First-principles data

anti-CdCl2-type Cs2O (pressurized to 2 GPa) was studied in DFT-r2SCAN, where its harmonic mean of the directional hole effective masses equals 1.639 m_e.

Within PET-OMat-S (machine-learned potential), Al2PSb (R3m) ((0001) biaxial strain, ε_∥ = +2%, ε_⊥ = 0) is found to have a softest optical mode frequency at q = 0 (negative if unstable) of 73.41 cm⁻¹.

GeSi3 (Cm) was studied in SevenNet-0 (machine-learned potential), where its atomic volume equals 21.1 Å³/atom.

LiBSe2 (P3m1) ((0001)-plane biaxial strain: -1.5%) was studied in GW (G0W0@LDA) (remark: doubtful: the step to a band edge, which was taken from another method's bands, may not hold here), where its theoretical band gap equals 0.56 eV.

CoCuAl2 (P4/mmm) (at 5 GPa) was studied in DFT-PBEsol, where its relative volume change equals -2.935 %.

Within DFT-PBEsol, the barium zirconium osmium oxide Ba3ZrOsO7 (I4mm) (lattice parameters set to Sr3ZrOsO7 values) is found to have an average nearest-neighbor distance ⟨d_NN⟩ of 2.141 Å and an average Ba-site bond length (first coordination sphere) of 2.768 Å.

InAl2P2As (P3m1) (+3.38% shear strain between [1-100] and [11-20]) was studied in GW (G0W0@PBE), where its theoretical E_g (direct) equals 1.244 eV.

Within DFT-PBEsol, GeSi5N8 (R-3m) (at 12 GPa) is found to have a relative volume change of -3.648 %.

Within rev-vdW-DF2, Ge2Sb2S5 (Cm) is found to have a formation energy of -0.33 eV per atom.

cubic SnSrO3 was studied in rigid-ion Morse (force field), where its atomic volume equals 13.5 Å³/atom. Experimentally, SnSrO3 (Pnma) has a volume of 13.07 Å³/atom (diffraction).

Within DFT-PBE, the scandium yttrium gallium nitride ScYGaN3 (C2/c) (remark: doubtful) is found to have a ⟨ε_∞⟩ of 10.63.

Within r2SCAN+D3(BJ), AlB3Sb4 (C2/m) is found to have an atomic volume of 20.0 Å³/atom.

SrTiO3 (Amm2) (+3% uniaxial strain along [001]) was studied in revPBE, where its theoretical E_g (direct) equals 2.861 eV. Experimentally, unstrained SrTiO3 (cubic perovskite, Pm-3m) has a smallest direct gap of 3.77 eV (single crystal, 300 K, spectroscopic ellipsometry).

In2AsSb (P-4m2) was studied in DFT-PBE (remark: doubtful), where its Voigt–Reuss–Hill shear modulus equals 21.13 GPa, its Young's modulus E in the Hill approximation equals 54.45 GPa, its second-order elastic constant C11 equals 74.63 GPa, its second-order elastic constant C12 equals 21.24 GPa, its second-order elastic constant C13 equals 33.00 GPa and its second-order elastic constant C33 equals 62.86 GPa.

Within DFT-r2SCAN, Mn3SnN (R-3m) (at 16 GPa) is found to have a total magnetic moment per atom of 0.00 Bohr magnetons per atom. Experiment gives Mn3SnN (perovskite, Pm-3m) at ambient pressure a saturation moment per atom of 0.396 μB (ferromagnetic, per Mn atom).

Within SevenNet-0 (machine-learned potential), Cr2CN (P4/mmm) (at 8 GPa) is found to have an atomic volume of 8.3 Å³/atom.

the calcium magnesium zinc arsenide CaMgZn4As4 (P2/m) ((001)-plane biaxial strain: -1.2%) was studied in DFT-HSE06, where its theoretical E_g (direct) equals 1.105 eV.

Within DFT-HSE06, a freestanding sheet of vanadium selenide VSe2 (remark: doubtful) is found to have a total magnetic moment per atom of 0.37 Bohr magnetons per atom.

Within DFT-HSE06, HfGeSi2O8 (Immm) is found to have a theoretical band gap of 4.47 eV.

Within DFT-PBEsol, the tungsten molybdenum oxide W3MoO12 (I4mm) ((001)-plane biaxial strain: -2.4%) is found to have a total energy per atom referenced to zero strain of 22.37 meV per atom and a mean in-plane normal stress in the tension-positive convention of -10.19 GPa.

Within DFT-PBE, CsGeI2Br (Fmmm) is found to have a harmonic mean of the directional hole effective masses of 0.345 m_e and a ΔE vs. Pmmm order of 11.25 meV per atom.

the scandium yttrium nitride Sc4Y3N7 (Cm) was studied in PET-OMat-S (machine-learned potential) (remark: without LO-TO splitting), where its highest optical phonon frequency at Γ equals 593 cm⁻¹.

Sn2OF2 (C2/m) was studied in DFT-HSE06, where its theoretical band gap equals 3.28 eV.

the zirconium tungsten molybdenum nitride ZrW2MoN4 (P2/m) ((001)-plane biaxial strain: -3%) was studied in DFT-PBEsol, where its DOS near E_F (about ±0.2 eV) equals 0.400 states/eV per atom, its total energy per atom referenced to zero strain equals 45.23 meV per atom and its mean in-plane normal stress in the tension-positive convention equals -24.07 GPa.